Computed values

When V2Rh3 (space group Immm, #71) (at 16 GPa) is calculated with HSE06, the density of states within about 0.2 eV of the Fermi level is 0.644 states/eV per atom.

We ran PBEsol+DMFT on CaMo2O4 (space group I4_1/amd, #141) (under uniaxial strain of +3.6% in the [100] direction, other dimensions fixed) and found that its calculated band gap is 0.00 eV.

We ran PET-OMat-S (machine-learned potential) on MgIrZn (space group Imma, #74) and found that its shear modulus (Hill average) is 59.35 GPa, its Young's modulus (Hill average) is 153.9 GPa, its Poisson's ratio (Hill average) is 0.296, its longitudinal speed of sound in a polycrystal is 4.607 km/s, its transverse speed of sound in a polycrystal is 2.478 km/s and its elastic Debye temperature is 325.9 K.

When ScSnO2 (space group R-3m, #166) is calculated with SevenNet-0 (machine-learned potential) (remark: without LO-TO splitting), the highest zone-center phonon is 526 cm⁻¹.

When TiMo2 (space group Fd-3m, #227) is calculated with optB88-vdW (remark: without LO-TO splitting), the highest zone-center phonon is 363 cm⁻¹.

We ran HSE06 on Mg2Sc6CO (space group Fm-3m, #225) and found that its density of states within about 0.2 eV of the Fermi level is 0.529 states/eV per atom, its shear modulus (Hill average) is 61.07 GPa, its Young's modulus (Hill average) is 149.2 GPa, its elastic constant C11 is 142.5 GPa, its elastic constant C12 is 62.61 GPa and its elastic constant C44 is 81.16 GPa.

When WRuNi2 (space group P4/mmm, #123) is calculated with PBEsol, the formation energy is -0.06 eV per atom.

When CrAu5 (space group Cmmm) is calculated with LDA, the magnetic moment is 0.00 μB per atom.

When Mg2Zn3S4Te (space group R3m, #160) (ε_biax = -0.75% in the (0001) plane) is calculated with PBEsol, the lowest optical phonon at the zone centre (negative if imaginary) is 22.63 cm⁻¹.

When beta-cristobalite-type germanium oxide (space group I-42d, #122) (under uniaxial strain of +1.2% in the [001] direction) is calculated with DD-RSH-CAM, the calculated smallest direct gap is 8.815 eV. In the lab, unstrained GeO2 (rutile, P42/mnm) shows a band gap of 4.68 eV (10 K, optical absorption).

We ran PBEsol on CsRbSn2O3 (space group C2) (on the lattice of CsKSn2O3) and found that its lowest optical phonon at the zone centre (negative if imaginary) is 63.69 cm⁻¹.

When Sc2Se2Te (space group Immm, #71) is calculated with GAM, the formation energy is -1.05 eV per atom.

When Fr2PI4Br (space group I4mm, #107) is calculated with PET-MAD-S 1.6 (machine-learned potential), the bulk modulus is 11 GPa.

When TlCdInCl6 (space group P312, #149) is calculated with PET-MAD-S 1.6 (machine-learned potential) (remark: without LO-TO splitting), the highest zone-center phonon is 272 cm⁻¹.

When Pd2B (space group P6_3/mmc, #194) is calculated with SCAN, the density of states within about 0.2 eV of the Fermi level is 0.524 states/eV per atom.

We ran PET-MAD-S 1.6 (machine-learned potential) on NaAlPo2 (space group I4/mcm, #140) and found that its volume is 32.1 Å³ per atom.

We ran r²SCAN on MgAl2SnO6 (space group R3, #146) (biaxially strained by +1.5% in the (0001) plane, cell otherwise fixed) and found that its static dielectric constant is 11.5.

When PtNiSi4 (space group R-3m) is calculated with r²SCAN, the formation energy is -0.36 eV per atom.

When Mg3Hf3NiPd5 (space group Cmm2, #35) (at 8 GPa) is calculated with optB88-vdW, the density of states within about 0.4 eV of the Fermi level is 0.611 states/eV per atom.

We ran WC on zinc-blende magnesium selenide (space group F-43m, #216) (ε_biax = -1.2% in the (001) plane) and found that its calculated band gap is 2.63 eV. Experimentally, unstrained MgSe (zinc blende, F-43m) has a band gap of 4.05 eV (300 K).

We ran RPA@r²SCAN on Sr2CaBN3 (space group P4/mmm, #123) and found that its formation energy is -1.08 eV per atom.

We ran rVV10 on NbS2 (space group R-3m) (at 0.5 GPa) and found that its density of states within about 0.2 eV of the Fermi level is 0.653 states/eV per atom and its mean Fermi velocity is 4.083 10⁵ m/s.

When Ba2LaTaO6 (space group I4/m) is calculated with DD-r²SCANH, the calculated band gap is 6.05 eV.

We ran DD-PBE0+SOC on calcium tungsten oxide (CaWO4) (space group P2/c, #13) and found that its calculated smallest direct gap is 5.953 eV.

When HfTi2Te6 (space group P-31m, #162) is calculated with rVV10, the density of states within about 0.2 eV of the Fermi level is 0.502 states/eV per atom.

We ran RPA@r²SCAN on AuAlTe2 (space group R-3m, #166) and found that its formation energy is -0.30 eV per atom.

We ran HSE06 on HfNi4 (space group I4/m) and found that its calculated band gap is 0.00 eV.

When Cu2SnGaP4 (space group I-4, #82) is calculated with PBEsol (remark: without LO-TO splitting), the highest zone-center phonon is 339 cm⁻¹.

When γ-P3N5 (space group Imm2) (at 16 GPa) is calculated with PBEsol, the lowest optical phonon at the zone centre (negative if imaginary) is 278.0 cm⁻¹, the mean lattice thermal conductivity at 300 K is 113.2 W/(m K) and the mean lattice thermal conductivity at 300 K with a single isotope of each element is 113.5 W/(m K).

When HfZr2O6 (space group Cm) is calculated with HSE06+BSE, the binding energy of the lowest direct exciton is 0.848 eV and the refractive index at 589 nm with excitons is 2.082.

When diamond (carbon) (under uniaxial strain of +2.4% in the [111] direction, other dimensions fixed) is calculated with PBEsol, the static dielectric constant is 5.8. Experiment gives unstrained C (diamond, Fd-3m) a static permittivity of 5.7 (CVD).

When boron nitride (BN) (space group P-6m2, #187) is calculated with rVV10, the lowest optical phonon at the zone centre (negative if imaginary) is 47.03 cm⁻¹.